{"compound": "WO3", "space_group": "Cmcm", "system": "uniaxial strain ∥ [001]: +3.6%", "lab value": "unstrained WO3 (P21/c): volume 13.24 Å³/atom (diffraction)", "method": "MACE-MPA-0 (machine-learned potential)", "volume [Å³/atom]": 14.8}
{"compound": "Sr3HfSn2O9", "space_group": "P4/mmm", "method": "HSE06@PBE", "calculated smallest direct gap [eV]": 4.067}